With r²SCAN, we obtain for Zr3IrCoNiAl3 (P-6) (+2.4% biaxial strain in the (0001) plane) a lattice strain perpendicular to the (0001) planes of -3.613 %.

Calculations on SnZrSe2Te2 (Cm) (-1.2% (100) biaxial strain) with r²SCAN+D3(BJ) yield a volume of 29.1 A^3/atom.

Calculations on CdGa4As4Se (R3m) with HSE yield a lattice constant a of 4.049 angstrom, a cell parameter along the c axis of 50.48 angstrom, a volumetric mass density of 5.350 g/cm^3, a mean distance to the closest neighbouring atom of 2.473 angstrom, a minimum first-shell distance around Ga of 2.430 angstrom and a distance from Ga to its farthest first-shell neighbor of 2.473 angstrom.

With r²SCAN, we obtain for Hg2Zn3SSe4 (R3m) a hole effective mass mh* harmonically averaged over directions of 0.201 m_e.

Calculations on La3Ru2Ge3 (C2/m) (-1% (010) biaxial strain) with GGA-PBEsol yield a volume of 22.2 A^3/atom.

Calculations on AuCl3 (P21/c) with PET-OMAD-S+D3(BJ) (machine-learned potential) yield a volume of 23.7 A^3/atom. Measurements on it find a volume of 26.81 Å³/atom (diffraction).

With r²SCAN, we obtain for CdBe2S2Se (R3m) an electron effective mass of 0.28 m_e.

With r²SCAN+rVV10, we obtain for a sheet of WMo2ReS8 (+1% uniaxial strain along a shortest lattice vector) an E_vac − EF of 4.27 eV.

Calculations on Ni3Ag3Ga2 (Pmmm) with SOGGA11 yield an average DOS within approximately ±0.2 eV of the Fermi level of 0.465 states/eV per atom.

Calculations on TiNi2Al (Fm-3m) with LDA (remark: doubtful: it includes the strain energy of another functional's geometry) yield a formation energy per atom of -0.65 eV atom⁻¹.

Calculations on SiGeO4 (P21/c) (lattice fixed to that of TiGeO4) with GGA-PBEsol yield a hole effective mass mh* harmonically averaged over directions of 1.415 m_e.

With LDA, we obtain for Cr4AgCdSe8 (F-43m) a formation energy per atom of -0.35 eV atom⁻¹.